When orthorhombic FePSc (space group Pnma, #62) is calculated with r2SCAN, the theoretical band gap is 0.00 eV.
When V3Pd25In4 (space group Fm-3m) is calculated with r2SCAN (remark: the magnetic order is undecided), the highest magnetic moment on any atom is 1.56 μB, the net magnetization is 0.14 T, the absolute DOS spin polarization at EF is 14 % and the E(lowest non-FM order) − E(FM) is 0.0 meV per magnetic atom.
We ran r²SCAN+rVV10 on cubic CdLiRhSn (space group F-43m, #216) and found that its shear modulus G is 38 GPa and its Young's modulus is 102 GPa.
When monoclinic In4LaNaNi4 (space group P2/m, #10) is calculated with PBEsol, the net magnetic moment μ is 0.00 Bohr magnetons per atom.
We ran r2SCAN on tetragonal BiTa2Ti(001) (space group P4/nmm, #129) (remark: on (001), next to Bi) and found that its r2SCAN H2O(g) dissociative chemisorption barrier is 2.73 eV, its Ea(H2O* dissociation, r2SCAN) is 2.84 eV, its H2O dissociation TS energy (r2SCAN) is 2.73 eV and its r²SCAN co-adsorption energy of adjacent H2O fragments is 2.69 eV.
When monoclinic LaN3O7Sr5V2(101) (space group P2_1, #4) is calculated with the study of a molecule's splitting in DFT (r²SCAN, on a path from the gas that only a learned potential relaxed) (remark: on (101)), the r2SCAN H2(g) dissociative chemisorption barrier is 0 eV.
When monoclinic NiPb15S32 (space group C2, #5) is calculated with HSE06, the density ρ is 6.13 g/cm^3 and the E_compound − E_competing phases is 89 meV/atom.
We ran r²SCAN+rVV10 on tetragonal Cd4MgTe5 (space group I-4m2, #119) and found that its bulk modulus B0 is 42 GPa.
In the lab, LiNO3 (hexagonal, R-3c) shows a density of 2.38 g/cm³. We ran r²SCAN+rVV10 on rhombohedral LiNO3 (space group R-3, #148) and found that its density ρ is 2.13 g/cm^3, its E_compound − E_competing phases is 92 meV/atom and its cohesive energy is 3.99 eV atom⁻¹.
We ran LDA on La4Os (space group I41/amd) and found that its E_f is -0.07 eV atom⁻¹.
We ran r2SCAN on clinopyroxene GeMgO3 (space group C2/c, #15) and found that its stabilisation energy of the self-trapped hole relative to the delocalised hole is 0.70 eV and its energy of the self-trapped hole level above the valence band maximum is 2.00 eV.
When orthorhombic Li10Mg3N10Zn7(311) (space group C222, #21) is calculated with r2SCAN (remark: may be polar), the surface energy per unit area is 1.20 J m⁻².
When triclinic AgAl4BeLi3MgS8Se2 (space group P1, #1) is calculated with r²SCANh, the net magnetic moment μ is 0.00 Bohr magnetons per atom.
When trigonal AlBe3GaO18Si6 (space group P-31c, #163) is calculated with r2SCAN, the shear modulus G is 76 GPa and the Young's modulus is 200 GPa.
We ran HSE06 on triclinic Cl10Cr2F2KTl3V2 (space group P1, #1) and found that its theoretical band gap is 2.59 eV.
We ran r²SCAN+rVV10 on monoclinic PaO(CO3)(OH) (space group P2_1, #4) and found that its net magnetic moment μ is 0.00 Bohr magnetons per atom.
We ran r²SCAN+rVV10 on trigonal BrC12Ca3F (space group P3m1, #156) and found that its net magnetic moment μ is 0.00 Bohr magnetons per atom.
When triclinic CaSi2Te6Y(100) (space group P-1, #2) is calculated with r²SCAN+rVV10, the surface energy per unit area is 0.32 J m⁻².
When In8W7Se15S7 (space group P3) is calculated with r2SCAN, the net magnetic moment μ is 0.00 Bohr magnetons per atom.
When hexagonal CSiTa2 (space group P6_3/mmc, #194) is calculated with r2SCAN, the shear modulus G is 121 GPa and the Young's modulus is 309 GPa.
We ran r2SCAN on rhombohedral AsHf4Ir2Pd2SbSn2(11-26) (space group R3m, #160) (remark: may be polar) and found that its surface energy per unit area is 1.91 J m⁻².
When monoclinic Br2F2Pt (space group P2_1/c, #14) is calculated with HSE06, the theoretical band gap is 2.53 eV.
In experiments on Ge2Mo (Pnma), the volume is 15.65 Å³/atom (diffraction). We ran r2SCAN on hexagonal Ge2Mo (space group P6_222, #180) (no spin) and found that its volume per atom is 15.1 Å^3/atom.
When orthorhombic O5Se2Zn(001) (space group Pbcn, #60) is calculated with r²SCAN+rVV10, the ionisation energy is 6.30 eV.
When trigonal Al4Fe7Ga (space group P-3m1, #164) is calculated with r2SCAN, the density ρ is 6.27 g/cm^3, the E_compound − E_competing phases is 48 meV/atom, the cohesive energy is 4.33 eV atom⁻¹ and the total DOS at the Fermi energy is 0.66 per eV per atom.
We ran r2SCAN on triclinic BaBeF4O2Si (space group P-1, #2) and found that its E_f is -3.59 eV atom⁻¹.
When tetragonal As2BaSn(110) (space group I-42d, #122) is calculated with r²SCAN+rVV10, the ionisation energy is 3.97 eV.
When CaHf7S12 (space group C2/m) (compare: mixture) is calculated with LDA, the LDA equilibrium volume is 20.01 Å^3/atom and the E_f (LDA) is -1.722 eV atom⁻¹.
When TiAgGe2 (space group P-1) is calculated with r2SCAN, the E_f is -0.19 eV atom⁻¹.
We ran r²SCAN+rVV10 on rhombohedral Ga7Se10 (space group R32, #155) and found that its bulk modulus B0 is 29 GPa.
We ran r2SCAN on Ni8GaAl (space group Amm2) and found that its E_f is -0.27 eV atom⁻¹.
When LiLa3CdO6 (space group R-3c) is calculated with r2SCAN, the net magnetic moment μ is 0.00 Bohr magnetons per atom.